Simulation summary

ordered Mg<sub>1.5</sub>Cd<sub>0.5</sub>SnO<sub>3</sub> [P4mm, no. 99] | MACE-MPA-0 (machine-learned potential) (remark: doubtful: it includes the strain energy of another functional's geometry) | formation energy -1.75 eV/atom
Bi8TeSe3P2 [Pm] | rev-vdW-DF2 | volume 29.2 Å³/atom
GaSiO3 [P-31m], +0.75% shear strain between [1-100] and [0001] | GGA-PBEsol | hole mass (harmonic mean over directions) 0.575 m_e | energy relative to the unstrained cell 0.086 meV/atom | shear stress 0.312 GPa
TiMnTe<sub>4</sub> [C2/m, no. 12], pressure: 4 GPa | optB88-vdW | net magnetic moment 0.53 μB/atom
MnPt<sub>7</sub> [I4/mmm, no. 139], +1% [110] uniaxial strain | N12 | calculated band gap 0.00 eV
Zr<sub>2</sub>Cr<sub>2</sub>AlC<sub>3</sub> [P6<sub>3</sub>/mmc, no. 194], in the unit cell of Ti<sub>2</sub>Cr<sub>2</sub>AlC<sub>3</sub> | GGA-PBEsol | mean distance to the nearest neighbour 2.102 Å | mean distance from the Zr site to its 6 nearest neighbours 2.214 Å
Ge5SSe3Te [R3m], R3m order with 21% unlike pairs | GGA-PBEsol | volume 22.2 Å³/atom
CaBeAsH [P3m1, no. 156] | SevenNet-0 (machine-learned potential) | lowest optical phonon at the zone centre (negative if imaginary) 140.7 cm⁻¹
Zn2SnGeP4 [P1] | r²SCAN | volume 21.2 Å³/atom
Sn [Cmcm, no. 63], ε<sub>biax</sub> = +1.5% in the (001) plane | HSE06 (remark: doubtful: the k-points may have missed a band edge, or a crossing of bands) | calculated smallest direct gap 0.474 eV; vs expt.: unstrained Sn (Fd-3m): band gap 0 eV (at an unstated temperature)
RuNi<sub>2</sub>Si<sub>2</sub> [I4/mmm, no. 139] | GGA-PBEsol | density of states within about 0.2 eV of the Fermi level 0.449 states/eV per atom
ScS [P6<sub>3</sub>/mmc, no. 194] | PET-OMat-S (machine-learned potential) | bulk modulus 91 GPa
InGaS<sub>3</sub> [P6<sub>1</sub>, no. 169], ε<sub>biax</sub> = +2% in the (0001) plane | r²SCAN | calculated band gap 2.60 eV; vs expt.: unstrained InGaS3 (P61): band gap 2.73 eV (imaging spectroscopic ellipsometry)
KCaTa<sub>2</sub>O<sub>6</sub> [Fm-3m, no. 225] | HSE06 | calculated band gap 0.00 eV
TiMoTaC<sub>3</sub> [P3m1, no. 156], -3% [0001] uniaxial strain | r²SCAN | mean transverse strain 0.822 %
Mo4TiSTe9 [Cm] | LDA (remark: doubtful: it includes the strain energy of another functional's geometry) | formation energy -0.35 eV/atom